Calculated properties

Crystal; Symmetry; System; Method; Result; experiment
Cu3VSe4; P-43m; -; HSE06; "theoretical direct band gap 2.00 eV; theoretical E_g^SOC 1.68 eV"; -
Re3B; R-3c; -; r2SCAN; "density 18.44 g/cm³; ΔE vs. competing phases 236 meV per atom; cohesive energy 7.19 eV atom⁻¹; density of states at the Fermi level 0.56 per eV per atom"; Re3B (Cmcm): density = 19.66 g/cm³ (X-ray density)
Na2CdGeSe4; I-4; -; r2SCAN+rVV10; atomic volume 27.7 A^3/atom; -
CaIrO3; Pnma; -; r2SCAN; "highest magnetic moment on any atom 0.46 μB; net magnetization 0.20 T; absolute value of the spin polarization at E_F 82 %; energetic preference for ferromagnetism over the lowest-lying alternative ordering 15 meV per magnetic atom"; CaIrO3 (Cmcm): saturation moment per atom = 0.008 μB (polycrystal, 5 K, SQUID magnetometry)
SrTi2SnO6; I4mm; (001) face; r2SCAN; surface energy per unit area 0.64 J m-2; -
La4Be5B11O27F; P1; -; HSE06 with spin-orbit coupling; theoretical energy gap 7.27 eV; -
Sc3HfN4; Pm-3m; -; r2SCAN; bulk modulus B_0 234 GPa; -
TiBeGe; P6_3/mmc; spin-orbit: if heavy; phonons alone in r2SCAN, at 300 K; "resistivity due to phonon scattering at 300 K, calculated with the r2SCAN functional and any correction for spin-orbit interaction 18.12 micro-ohm cm; electron λ_mfp (300 K, r2SCAN, any SOC correction applied) 15.6 nm"; -
LiCuSc2O2Se2; P-4m2; temperature: 600, bands: hse06, doping: 21; Boltzmann transport at a constant relaxation time (r2SCAN's bands fitted to HSE06's, with spin-orbit coupling); "thermoelectric power for 10²¹ electrons/cm³ at 600 K assuming a constant relaxation time -143 μV K⁻¹; conductivity effective mass m*_c at 600 K for an electron concentration of 10²¹ cm⁻³ 1.40 m₀; n-type Fermi surface complexity factor N_v*K* (10²¹ cm⁻³, 600 K) 2.9; peak thermoelectric power factor (PF) for electrons at 600 K with a constant relaxation time of 10 fs 41.3 μW/(cm K²); peak thermoelectric power factor (PF) for electrons along the most favorable axis at 600 K with a constant relaxation time of 10 fs 53.0 μW/(cm K²); thermoelectric power factor (PF) anisotropy ratio, best/worst axis, with electron doping optimized for the best axis (T = 600 K) 1.5"; -
CeOBr2; P6_3/mmc; -; Boltzmann equation in r2SCAN+rVV10; "Wigner coherence term as a fraction of the total lattice thermal conductivity at 300 K (r2SCAN, Boltzmann transport) 2.37 %; lattice thermal conductivity anisotropy ratio κ_max/κ_min at 300 K (BTE, r2SCAN) 3.95; smallest principal value of the lattice thermal conductivity tensor at 300 K from the Boltzmann transport equation with r²SCAN 1.15 W/mK; mean relative phonon linewidth at 300 K (BTE, r2SCAN) 2.44 %; average κ_L at 300 K (BTE, r2SCAN) 3.42 W/mK"; -
Ti2Nb3MoC6; C2/m; -; linear response in r2SCAN; λ 0.95; -
Ba2CeGeO6; Fm-3m; -; PBEsol; atomic volume 14.2 A^3/atom; -